Simulation summary

elpasolite Rb2NaFeF6 by DFT-PBE => largest spin moment on one atom 4.152 μB
CdCl2, two-dimensional crystal by DFT-PBEsol => electron affinity 3.95 eV
ZrWMo2N4 [P-3m1] by DFT-PBEsol => density of states within about 0.2 eV of the Fermi level 0.376 states/eV per atom
CrBiMoSb3 [Pm] by MACE-MPA-0 (machine-learned potential) => volume 24.1 Å³ per atom
WZr4C5 [R-3m] by DFT-PBE => density 8.123 g/cm³, mean distance to the nearest neighbour 2.301 Å, lattice constant a 3.276 Å, lattice constant c 40.17 Å, mean distance from the Zr site to its 6 nearest neighbours 2.340 Å
scheelite HfGeO4, ε_biax = +3% in the (001) plane by HSE06@PBE => theoretical smallest direct gap 5.646 eV
KMnZr2F11 [P-1] by DFT (r2SCAN) => net magnetic moment 0.33 μB per atom
AgRu [P-6m2] by r2SCAN+rVV10 => volume 15.2 Å³ per atom
Pd4GeSi [P-6m2] by PET-OMat-S (machine-learned potential) (remark: without LO-TO splitting) => highest zone-center phonon frequency 288 cm⁻¹
Al6Te7 [P21/m] by DFT-PBEsol => formation energy -0.27 eV per atom
SiC [P3m1] by DFT (LDA) => theoretical band gap 0.49 eV [lab value: SiC (phase not stated): band gap 2.86 eV (single crystal, 300 K, optical absorption)]
MgZnW2O8 [P2], +2.4% uniaxial strain along [001] by PET-OMAD-S+D3(BJ) (machine-learned potential) => volume 10.9 Å³ per atom
LiGaMo2O8 [P-1], ε_biax = -1.2% in the (010) plane by DFT (r2SCAN) => lattice constant a 6.640 Å, density 4.288 g/cm³, mean distance to the nearest neighbour 1.798 Å, shortest distance from Li to its first shell of neighbours 1.951 Å, longest distance from Li to its first shell of neighbours 2.203 Å [lab value: LiGaMo2O8 (P-1): a = 6.723, b = 7.098, c = 7.258 Å (single crystal, 293 K, single-crystal diffraction, on the paper's own axes); unstrained LiGaMo2O8 (phase not stated): density 4.13 g/cm³ (single crystal)]
PdNi3Al4 [P4/mmm] by PET-OMat-S (machine-learned potential) => volume 12.7 Å³ per atom
PdPtSe2 [P-3m1] by DFT-PBE => density of states within about 0.2 eV of the Fermi level 0.505 states/eV per atom, shear modulus (Hill average) 9.82 GPa, Young's modulus (Hill average) 28.65 GPa, elastic constant C11 131.3 GPa, elastic constant C12 114.2 GPa, elastic constant C13 94.12 GPa
HfZrN2 [P4/mmm], ε_biax = +2.4% in the (001) plane by DFT-PBEsol => volume 12.0 Å³ per atom
Ni4GeS8 [F-43m] by DFT (r2SCAN) (remark: doubtful: it includes the strain energy of another functional's geometry) => formation energy -0.32 eV per atom
L12 Ni3Ge [Pm-3m] by DFT-PBEsol => mean Fermi velocity 1.640 10⁵ m/s
Zn3SeTe2 [Imm2] by MACE-MPA-0 (machine-learned potential) => volume 27.6 Å³ per atom
RbKAu2 [Fm-3m], P = 1 GPa by DFT-PBEsol (remark: without LO-TO splitting) => highest zone-center phonon frequency 117 cm⁻¹
EuCoPdAl9 [P-6m2] by SevenNet-l3i5 (machine-learned potential) => bulk modulus 84 GPa
MgHfO3 [P4mm], on the lattice of MgTiO3 by DFT (LDA) => mean electron effective mass 0.38 electron masses
hexagonal close-packed Zr, ε = +1% along [0001], all other strain components zero by DFT-PBE => mean distance to the nearest neighbour 3.212 Å, shortest distance from Zr to its first shell of neighbours 3.212 Å, longest distance from Zr to its first shell of neighbours 3.231 Å
2H-MoTe2 by GLLB-SC => theoretical smallest direct gap 1.372 eV [lab value: smallest direct gap 1.03 eV (room-temperature photoluminescence)]
TaWS4 [P-6m2] by PBE+D3(BJ) (remark: without LO-TO splitting) => highest zone-center phonon frequency 417 cm⁻¹
BaSrTi2O6 [Cm], ε_biax = +1% in the (001) plane by DFT-PBEsol => longest distance from Sr to its first shell of neighbours 2.991 Å, strain normal to the (001) plane -0.974 %
NiSi2 [Fm-3m] by RPBE => density of states within about 0.2 eV of the Fermi level 0.307 states/eV per atom, mean Fermi velocity 7.057 10⁵ m/s
Zn4SeTe3 [I-42m] by Stillinger-Weber (force field) => bulk modulus 65 GPa
Ga2SeS [R3m], +2.25% [1-100]/[0001] shear strain by PBE+D3(BJ) (remark: doubtful) => static dielectric constant 9.7
GaAlN2 [Pmc21], -3% uniaxial deformation along [010] by DFT (r2SCAN) => volume 10.7 Å³ per atom
PbHfS3 [Pnma], -0.5% uniaxial strain along [010] by SevenNet-l3i5 (machine-learned potential) => energy relative to the unstrained cell 0.145 meV/atom, uniaxial stress, positive in tension -0.373 GPa
AgInCuSn [Pm] by PET-OMat-S (machine-learned potential) (remark: without LO-TO splitting) => highest zone-center phonon frequency 179 cm⁻¹